First-principles data

hafnium tungsten nitride (HfW2N) [P4/nmm], in the HfTa2N lattice; r2SCAN; bulk modulus K 201 GPa
Pd4Cu5 intermetallic [I4/mmm]; LDA (VWN); electronic DOS in a window of about ±0.2 eV centered on the Fermi energy 0.558 states/eV per atom
V2Pt3S4Se6 [P3m1]; r2SCAN+D3(BJ); electronic DOS in a window of about ±0.4 eV centered on the Fermi energy 0.432 states/eV per atom; near-EF spin polarization 68.26 %; maximum spin magnetic moment on a single atom 1.526 μB
TaCoRu intermetallic [P6_3/mmc]; MACE-MPA-0 (machine-learned potential) (remark: without LO-TO splitting); highest Γ-point phonon frequency 231 cm⁻¹
iron cobalt platinum boride (Fe4CoPt3B4) [Amm2]; PBEsol; magnetization M 0.82 Bohr magnetons per atom
tin cadmium bromide (Sn2CdBr6) [P-31m], in the Pb2CdBr6 lattice; HSEsol; calculated direct gap Eg,dir 2.875 eV
Ca2Cu2Cr2TeS5 [Pm]; HSEsol; magnetization M 0.50 Bohr magnetons per atom
Ca2GeSb2 [Cmc2_1]; HSE06; calculated VBM–CBM gap 0.51 eV
rhombohedral Ba2BiSbO6, -1% equibiaxial strain in (0001); HSE06; unit-cell parameter a 6.007 Å; lattice constant c 14.86 Å; theoretical density 7.527 g/cm^3; mean NN distance 2.172 Å; minimum distance from Ba to its nearest neighbors 2.734 Å; longest Ba bond length in the first coordination shell 2.734 Å; vs measured: unstrained Ba2BiSbO6 (R-3): a = 6.059, c = 14.781 Å (diffraction)
C4H8N2O2Se [P-1], [010] axis strained uniaxially by -1.5%; r2SCAN+rVV10 (remark: doubtful); direction-averaged hole mass mh (harmonic mean) 3.351 m₀
ruthenium tantalum carbide (Ru2Ta2C3) [C2/m]; r2SCAN+rVV10; calculated VBM–CBM gap 0.00 eV
CSe2 [P4_2/mnm]; optB88-vdW; elastic constant C33 9.31 GPa; elastic constant C44 3.18 GPa; isotropic Poisson ratio (VRH) 0.364
hafnium silicide (Hf3Si2) [P4/mbm]; optB88-vdW; atomic volume 18.2 Å^3/atom
SrLa2Al2Ge4 [P-1], P-1 order; PET-MAD-S 1.6 (machine-learned potential); bulk modulus K 61 GPa
UAg2Si2 [I4/mmm]; PBEsol; vt (polycrystal) 2.285 km/s; Debye temperature (elastic) 292.7 K
PtAlIn intermetallic [P4/nmm], [100] axis strained uniaxially by +1.5%; rev-vdW-DF2; atomic volume 20.0 Å^3/atom
Pd4In3Sn3 intermetallic [P-1]; PBEsol; formation energy per atom -0.44 eV per atom
Nb2AlC MAX phase; PET-OMat-S (machine-learned potential); formation energy per atom -0.53 eV per atom
Cu3Sb [Pm-3m]; PET-OMat-S (machine-learned potential); Voigt–Reuss–Hill shear modulus 16.26 GPa; E_VRH 46.61 GPa; elastic constant C11 151.9 GPa; elastic constant C12 97.78 GPa; elastic constant C44 11.42 GPa; isotropic Poisson ratio (VRH) 0.433
VNiSb [P63/mmc]; SevenNet-0 (machine-learned potential); Voigt–Reuss–Hill shear modulus 28.34 GPa; E_VRH 79.08 GPa; highest zone-center phonon frequency of the computed cell 227.7 cm⁻¹; isotropic Poisson ratio (VRH) 0.395; isotropic aggregate VP 4.352 km/s; vt (polycrystal) 1.812 km/s
Co2PtNi4 intermetallic [Imm2]; HSE06; electronic DOS in a window of about ±0.2 eV centered on the Fermi energy 0.315 states/eV per atom; near-EF spin polarization -30.82 %; maximum spin magnetic moment on a single atom 2.224 μB
C3H3ClN2O3 [P2_1/m]; r2SCAN+rVV10; effective mass of electrons 3.79 m₀
Fe3Pt intermetallic [P2/m]; r2SCAN (remark: doubtful: it includes the strain energy of another functional's geometry); formation energy per atom -0.13 eV per atom
NbCu3 intermetallic [Fm-3m]; PBEsol; calculated VBM–CBM gap 0.00 eV